r²SCAN+rVV10 gives monoclinic C10H12N2 in P21/c, no. 14 (P = 0.5 GPa) an electron effective mass of 1.32 m_e.

r2SCAN predicts that hexagonal GaAuTi in P-6m2, no. 187 has a density of states within about 0.4 eV of the Fermi level of 0.645 states/eV per atom.

PET-MAD-S 1.6 (machine-learned potential) predicts that Zn4CdS3Se2 in R3m has a formation energy of -0.64 eV/atom.

HSE06 predicts that triclinic C10H14O4Pd in P-1, no. 2 has a calculated band gap of 3.74 eV.

HISS gives Ta8Co2AlGa in P422 (-1% biaxial strain in the (001) plane) a density of states within about 0.4 eV of the Fermi level of 0.510 states/eV per atom, an energy relative to the unstrained cell of 4.830 meV/atom and a mean in-plane stress, positive in tension of -4.926 GPa.

GLLB-SC predicts that rhombohedral calcium metastannate in R-3, no. 148 (shear strain of +2.25% between the [0001] and [1-100] directions) has a calculated band gap of 5.91 eV. When unstrained CaSnO3 (R-3) is measured, the band gap is 4.4 eV (powder, optical absorption).

LDA gives tetragonal CuRh4Sr2Sb3 in P-4m2, no. 115 a density of states within about 0.2 eV of the Fermi level of 0.719 states/eV per atom.

PBEsol gives Ti2Co3Ni2Al3 in P4mm (at 4 GPa) (remark: doubtful: the run may have ended in a false, metastable or unconverged electronic or spin state) a magnetic moment of 0.00 μB/atom.

SevenNet-l3i5 (machine-learned potential) predicts that rhombohedral GeSi7 in R-3m, no. 166 (biaxial ε_∥ = +0.8%, (0001) plane) has an energy relative to the unstrained cell of 1.071 meV/atom and a mean in-plane stress, positive in tension of 0.903 GPa.

rev-vdW-DF2 gives tetragonal GaPu3 in P4mm, no. 99 (remark: doubtful: it includes the strain energy of another functional's geometry) a formation energy of -0.42 eV/atom. As measured, GaPu3 (Pm-3m) has a formation enthalpy of -158.2 kJ/mol (solution calorimetry).

PBEsol predicts that trigonal AlIn5P4Sb2 in P3m1, no. 156 has a bulk modulus of 58 GPa.

r2SCAN gives tetragonal Co4SrBaP8 in P4/mmm, no. 123 (biaxial ε_∥ = +2%, (001) plane) a reflectance at 589 nm of 46.03 %, a refractive index at 589 nm of 3.079, an extinction coefficient at 589 nm of 2.486, a refractive index at 193 nm of 2.005 and an extinction coefficient at 193 nm of 1.712.

r2SCAN predicts that MgTlAlTe4 in I-4 (on the lattice of MgInAlTe4) has a shear modulus (Hill average) of 14.83 GPa, a Young's modulus (Hill average) of 37.70 GPa, an elastic constant C11 of 39.57 GPa, an elastic constant C12 of 21.42 GPa and an elastic constant C13 of 21.49 GPa.

MACE-MPA-0 (machine-learned potential) predicts that rhombohedral SnIn2Au2Sb in R3m, no. 160 has a shear modulus (Hill average) of 11.38 GPa, a Young's modulus (Hill average) of 32.10 GPa, an elastic constant C11 of 70.91 GPa, an elastic constant C12 of 48.54 GPa, an elastic constant C13 of 54.66 GPa and an elastic constant C33 of 78.96 GPa.

PET-OMAD-S (machine-learned potential) gives tetragonal potassium lithium molybdate in I-4, no. 82 a volume of 18.8 Å³/atom.

N12 gives monoclinic Ta2InAlO8 in Cm, no. 8 (remark: doubtful) an electron effective mass of 1.99 m_e.

rev-vdW-DF2 gives tetragonal Bi2OTe2 in P4/nmm, no. 129 (P = 2 GPa) a volume of 27.4 Å³/atom.

r2SCAN gives Pt10NiPd in P2/m a magnetic moment of 0.18 μB/atom.

PET-OMat-S (machine-learned potential) gives orthorhombic Ni7CoB4 in Cmm2, no. 35 a lowest optical phonon at the zone centre (negative if imaginary) of 115.6 cm⁻¹.

PET-OMat-S (machine-learned potential) gives tetragonal CuNb3 in P4/nmm, no. 129 a formation energy of 0.04 eV/atom.

evGW0@r²SCAN predicts that Ga2Al4As5P in P3m1 has an onset of strong absorption (10 per μm) of 3.519 eV, a reflectance at 589 nm of 26.27 %, a refractive index at 589 nm of 3.103, an extinction coefficient at 589 nm of 0.001, a refractive index at 193 nm of 2.198 and an extinction coefficient at 193 nm of 3.101.

PBEsol predicts that monoclinic Ga2AlIn2P4As in Cm, no. 8 has a calculated band gap of 1.03 eV.

WC gives hexagonal Au2Nb in P6/mmm, no. 191 (biaxial ε_∥ = +2%, (0001) plane) a density of states within about 0.2 eV of the Fermi level of 0.331 states/eV per atom.

HSE06 predicts that tetragonal AgRb2Br7 in I4/mmm, no. 139 has a calculated band gap of 1.29 eV.